Simulation summary

According to vdW-DF2, MgSiP2 in Cm has a theoretical energy band gap of 0.49 eV. Experimentally, MgSiP2 (chalcopyrite, I-42d) has a band gap of 2.34 eV (UV-vis-NIR transmittance). At the PBEsol level, PdNi2Ga in No. 123 (-1.6% biaxial strain parallel to (110)) shows a mean atomic volume of 12.0 A^3/atom.